Benchmark for LaRhGe3 (I4mm)

Highest zone-center phonon (calculated without LO-TO splitting). Calculations give 254.6 cm⁻¹ with DFT-r2SCAN, 261.8 cm⁻¹ with DFT-HSE06, 259.4 cm⁻¹ with PET-OMAD-S (machine-learned potential) and 266 cm⁻¹ with DFT-PBEsol. Experiment gives 267.1 cm⁻¹ (body-centred tetragonal, non-centrosymmetric, single crystal, 10 K, Raman scattering).

Superconducting temperature. Calculations give 0.17 K with r2SCAN, by McMillan's formula, 0.14 K with DFT-r2SCAN and 0.17 K with r2SCAN, by Allen and Dynes formula. Experiment gives 0.39 K (by heat capacity, on a single crystal).

Lattice constant a. Calculations give 4.437 Å with DFT-r2SCAN, 4.399 Å with DFT-PBEsol and 4.461 Å with DFT-PBE. Experiment gives 4.419 Å (body-centred tetragonal, non-centrosymmetric, 300 K, powder XRD).

Electron-phonon coupling. Calculations give 0.335 with DFT-PBEsol and 0.37 with DFT-r2SCAN. In the lab it is 0.34 (body-centred tetragonal, non-centrosymmetric, single crystal, by McMillan's formula, specific heat with McMillan inversion).